compound & space group & case & method & remark & result & expt. \\
\hline
CsNa2LaCl6 & R3 & - & SCAN+rVV10 & - & calculated band gap 5.1 eV & - \\
H6 Mg2 Sr1 & P-31m, no. 162 & -1.5% biaxial strain in the (11-20) plane & optPBE-vdW & - & lowest optical phonon at the zone centre (negative if imaginary) 104.1 cm⁻¹ & - \\
RbTlSe & R3m & - & DFT-PBEsol & without LO-TO splitting & highest zone-center phonon 130 cm⁻¹ & - \\
wurtzite AlP & - & +0.8% biaxial strain in the (0001) plane & DFT (LDA) & - & calculated smallest direct gap 2.175 eV & unstrained AlP (F-43m): smallest direct gap 3.56 eV (300 K) \\
Al2 Ta1 & P6/mmm, no. 191 & - & rSCAN & - & density of states within about 0.2 eV of the Fermi level 0.685 states/eV per atom; mean Fermi velocity 3.735 10⁵ m/s & - \\
tetragonal LaVO4 & I41/amd, no. 141 & +2% uniaxial strain along [001] & DFT-PBEsol & - & volume 15 Å³ per atom & unstrained LaVO4 (P21/c): volume 13.90 Å³/atom (293 K, diffraction) \\
Sc6Sn2O & Fm-3m & - & DFT-r2SCAN & doubtful & electron-phonon coupling constant λ 1.015; electrons' mean free path at 300 K 1.341 nm & - \\
P3 Sc4 Se1 & Pm-3m, no. 221 & on the lattice of Sc4As3Se & SCAN+rVV10 & - & density of states within about 0.2 eV of the Fermi level 0.220 states/eV per atom & - \\
Cd1 Co3 N1 & Pm-3m, no. 221 & - & DFT-PBEsol & without LO-TO splitting & highest zone-center phonon 524 cm⁻¹ & - \\
Au1 Ir1 Pd1 Ti1 & I-4m2, no. 119 & - & SevenNet-0 (machine-learned potential) & - & lowest optical phonon at the zone centre (negative if imaginary) 84.80 cm⁻¹ & - \\
Ta2Pt & I4/mmm & - & revTPSS & doubtful: it includes the strain energy of another functional's geometry & formation energy -0.4 eV per atom & - \\
C5 Nb2 Si2 Ti1 & P3m1, no. 156 & - & DFT-HSE06 & without LO-TO splitting & highest zone-center phonon 810 cm⁻¹ & - \\